At the rVV10 level, V2ReS6 [Cm] (+1.5% uniaxial strain along [010]) shows a volume of 17.7 Å³ per atom.
In experiments on MgO (Fm-3m), the volume is 9.34 Å³/atom (296 K, diffraction). According to PET-OMat-S (machine-learned potential), MgO [R3m] has a volume of 12.3 Å³ per atom.